Calculated properties

formula & symmetry & case & functional & remark & calculated E$_{gap}$ [eV] & lab value \\
\hline
Zn$_{2}$SSe & P6$_{3}$mc & (10$\bar{1}$0) face, 3.4 Å thick layer & HSEsol & - & 3.3 & - \\
TiB & Pnma & - & DFT-PBEsol & - & 0.0 & band gap = 0 eV (a metal, no gap) \\
Re$_{3}$Se$_{4}$Cl & P$\bar{1}$ & freestanding sheet, 1 layer thick & HSE06@PBE & - & 1.8 & bulk Re3Se4Cl (P-1): band gap = 1.58 eV (scanning tunnelling spectroscopy) \\
fcc aluminum & - & (111) face, 6.9 Å thick layer & DFT (LDA) & - & 0.0 & bulk Al (Fm-3m): band gap = 0 eV (a metal, no gap) \\
Al$_{4}$As$_{3}$P & P$\bar{4}$3m & - & DFT-HSE06 & - & 2.0 & - \\
CsRbAu2Se2 & Amm2 & (010) surface, 3.6 Å film & DFT-PBE & - & 1.3 & - \\
gold (Au) & Fm$\bar{3}$m & (111) face, 11.7 Å thick layer & DFT-PBE & - & 0.0 & bulk Au (Fm-3m): band gap = 0 eV (a metal, no gap) \\
wurtzite aluminum phosphide & P6$_{3}$mc & (10$\bar{1}$0) face, 10.1 Å thick layer & DFT-HSE06 & doubtful: the step to a band edge, which was taken from another method's bands, may not hold here & 2.6 & bulk AlP (F-43m): band gap = 2.5 eV \\
TaNb & Pm$\bar{3}$m & (110) face, 7.0 Å thick layer & WC & - & 0.0 & - \\
In2GaAs3 & P3m1 & (11-20) surface, 8.4 Å film & DFT (LDA) & - & 0.9 & - \\
K2PtC2 & P-3m1 & (11-20) surface, 5.2 Å film & DFT-r2SCAN & - & 0.9 & - \\
β-GaAlO$_{3}$ & C2/m & (001) face, 5.6 Å thick layer & HSE06@PBE & - & 3.3 & GaAlO3 (alloy, R-3c): band gap = 6.45 eV (film, XPS energy-loss onset) \\